We ran HISS on LiMgCuSn in F-43m and found that its computed band gap is 0.00 eV.
We ran DFT (LDA) on 1T-TiS2 (sheared by +3.6% between the [1-100] and [11-20] axes) and found that its computed band gap is 0.00 eV. Experimentally, unstrained TiS2 (1T, P-3m1) has a band gap of 0.17 eV.
We ran DFT-PBEsol on wurtzite AlSb ((0001) plane strained biaxially by +0.75%) and found that its computed band gap is 0.85 eV. When unstrained AlSb (F-43m) is measured, the band gap is 1.62 eV (300 K).
When TaGaSeCl4 in C2 (-3% axial strain along [100] at fixed cross-section) is calculated with M05-2X, the computed band gap is 4.65 eV.
We ran hybrid DFT (HSE06) on Zn2SnSiAs3P in P1 and found that its computed band gap is 1.61 eV.
We ran DFT (r2SCAN) on Ba2ReH7 in Cm ((001) plane strained biaxially by -1.6%) and found that its computed band gap is 1.66 eV.
When CaLaZr2O6 in R32 (with the lattice vectors of CaLaTi2O6) is calculated with hybrid DFT (HSE06), the computed band gap is 0.00 eV.
When LaLuNb2O8 in I-4 is calculated with DFT (r2SCAN), the computed band gap is 4.40 eV.
When Ti2PdAg in Fm-3m is calculated with HSEsol, the computed band gap is 0.00 eV.
We ran hybrid DFT (HSE06) on ZrO2 in Pbca and found that its computed band gap is 5.47 eV. Experiment gives ZrO2 (phase not stated) a band gap of 5.8 eV.
We ran vdW-DF2 on PdSe2 in P-3m1 (with the lattice vectors of PdTe2) and found that its computed band gap is 0.00 eV. In the lab, unstrained PdSe2 (layered pentagonal, Pbca) shows a band gap of 0.5 eV (optical transmission and reflection).
We ran hybrid DFT (HSE06) on SrCdO2 in R-3m and found that its computed band gap is 3.12 eV.
When V2S3Te in P3m1 is calculated with rVV10, the computed band gap is 0.00 eV.
When AuHS in Aem2 is calculated with DSH, the computed band gap is 3.29 eV.
We ran hybrid DFT (HSE06) on VRh in Pmma and found that its computed band gap is 0.00 eV.
When CuGaTeSe in Cc is calculated with hybrid DFT (HSE06), the computed band gap is 1.30 eV. In experiments on CuGaTeSe (I-42d), the band gap is 1.5 eV (film, optical transmittance and reflectance).
When SrSnTe2 in R-3m is calculated with GW (G0W0@r²SCAN), the computed band gap is 1.79 eV.
When RuAl2 in Fddd (-1% biaxial strain in the (001) plane) is calculated with DFT (r2SCAN) (remark: doubtful: the gap is so narrow that the bands may be crossed or inverted), the computed band gap is 0.10 eV. Experimentally, unstrained RuAl2 (Fddd) has a band gap of 0.3 eV (polycrystal, 95% dense, Arrhenius fit of resistivity above 500 K).
When Hg4RhNi in I4/mmm is calculated with hybrid DFT (HSE06), the computed band gap is 0.00 eV.
When InCu in Pmma is calculated with HSE12, the computed band gap is 0.00 eV.
When CdZn2WAs4 in I-42m is calculated with hybrid DFT (HSE06), the computed band gap is 0.00 eV.
We ran hybrid DFT (HSE06) on GeSiO4 in Cmmm ((001) plane strained biaxially by -2%) and found that its computed band gap is 5.59 eV.
When SiSSe in Cmmm is calculated with r²SCANh, the computed band gap is 3.03 eV.
We ran DFT (r2SCAN) on NbRuNiCu in Pmmm and found that its computed band gap is 0.00 eV.